Computed values

PtMg2O4 (Imma), -2.25% uniaxial strain along [001]; DFT-LDA; longest O–X distance (X = first-shell neighbor) 2.076 Å; strain averaged over the two transverse directions 0.802 %
Ruddlesden–Popper Co2Sr3O5Cl2; DFT (PBEsol); atomic volume 14.5 Å³/atom; vs expt.: volume = 15.33 Å³/atom (diffraction)
Ga2AlP2Sb (Cm), on the lattice of Ga2AlAs2Sb; DFT (PBE); mean NN distance 2.496 Å; avg. NN distance at the P site (4 neighbors) 2.483 Å
SrSc2ZrO6 (R32); DFT (PBE); atomic volume 13.0 Å³/atom
PNbO4 (Cmcm); DFT (PBE); formation energy per atom -2.15 eV/atom
Hf2Ti2VSi3 (Pm); PET-OMat-S (machine-learned potential) (remark: without LO-TO splitting); highest phonon wavenumber at q = 0 (without LO–TO splitting) 398 1/cm
BiNa6SbO8 (P2); DFT (PBEsol) (remark: doubtful); hole eff. mass (directional harmonic avg.) 4.342 m0
α-Ti (P6_3/mmc), +3% uniaxial strain along [11-20]; GFN1-xTB (tight binding); strain-induced change in total energy 8.540 meV per atom; tension-positive uniaxial stress 4.434 GPa